DFT results

FrInO₂ in #122; HSE06; volume 22.0 Å3/atom
AlN₅Sc₂Y₂ in #71; r²SCAN; volume 12.3 Å3/atom
cesium hexafluoroosmate(V) in #166; MACE-MPA-0+D3(BJ) (machine-learned potential); volume 19.8 Å3/atom
ordered Sc₀.₄In₀.₂Al₀.₄N in #166, (0001)-plane biaxial strain: -3.6%; PET-MAD-S 1.6 (machine-learned potential); volume 9.7 Å3/atom
beryllium sulfide in #136; PBEsol; volume 14.8 Å3/atom
InAl3As4 in P3m1; PBEsol+SOC; volume 24.1 Å3/atom
alpha-NaFeO2-type HfN₂Sr in #166; PBEsol; volume 14.0 Å3/atom
calcite-type strontium carbonate; MACE-MPA-0 (machine-learned potential); volume 14.8 Å3/atom; vs lab value: SrCO3 (Pnma): volume = 12.76 Å³/atom (diffraction)
As₃BiSiSnZn₂ in #1; LDA; volume 24.4 Å3/atom
Al₂GaSb₃ in #156, pressure: 4 GPa; PBEsol; volume 27.3 Å3/atom
CuRhZr₄ in #123; PBEsol; volume 18.8 Å3/atom
ordered Mg₀.₅Zn₀.₅S₀.₇₅Se₀.₂₅ in #156; r²SCAN; volume 22.0 Å3/atom
ordered LiIn₀.₅Al₀.₅Se₂ in #82; vdW-DF3-opt2; volume 24.6 Å3/atom
In3Al4P6As in R3m; PBEsol; volume 22.8 Å3/atom
GaTiZn₂ in #123; PBEsol; volume 14.4 Å3/atom
BiBr₃Cl₃Li₂Rb in #1, (100)-plane biaxial strain: +1%; LDA; volume 29.9 Å3/atom
Cu₂HfPt in #123; PBEsol; volume 14.8 Å3/atom
Ba₃O₉PbSnZr in #156; MACE-MPA-0 (machine-learned potential); volume 15.5 Å3/atom
diniobium carbide in #164; MS1; volume 14.0 Å3/atom
Mg₃O₇Zn₄ in #160; MACE-MPA-0 (machine-learned potential); volume 12.3 Å3/atom
niobium monoxide in #221, -0.5% uniaxial strain parallel to [111]; PET-MAD-S 1.6 (machine-learned potential); volume 12.6 Å3/atom; vs lab value: unstrained NbO (Pm-3m): volume = 12.44 Å³/atom (diffraction)
MgBe2ZnS4 in P-42m; B3PW91; volume 17.7 Å3/atom
BeTe in P42/mnm, -1% uniaxial strain along [110]; SevenNet-l3i5 (machine-learned potential); volume 23.8 Å3/atom
SrCa3Pt in Pm-3m; LDA; volume 34.5 Å3/atom
AgCl₄Li₃ in #160, (0001)-plane biaxial strain: +1%; BLYP; volume 24.8 Å3/atom
1T-titanium ditelluride, +1% uniaxial strain parallel to [11̄00]; SCAN+rVV10; volume 27.3 Å3/atom; vs lab value: unstrained TiTe2 (P-3m1): volume = 26.76 Å³/atom (diffraction)
LiO₆P₂Ru in #146; SevenNet-l3i5 (machine-learned potential) (remark: doubtful: it relaxed to a cell whose proportions differ from the given one's by over 8%); volume 20.5 Å3/atom
ordered LuCl₁.₅I₁.₅ in #174; PET-MAD-S 1.6 (machine-learned potential); volume 34.2 Å3/atom
Ag₈Au₃Cu in #12; EAM (force field); volume 16.5 Å3/atom
AgGa₄InSSe₄Te₃ in #8; SevenNet-0 (machine-learned potential); volume 28.4 Å3/atom
titanium monoselenide in #194, +0.5% uniaxial strain parallel to [0001]; PET-OMAD-S (machine-learned potential); volume 16.5 Å3/atom; vs lab value: unstrained TiSe (P63/mmc): volume = 17.06 Å³/atom (diffraction)
CdSe₃Zn₂ in #9; Stillinger-Weber (force field); volume 24.3 Å3/atom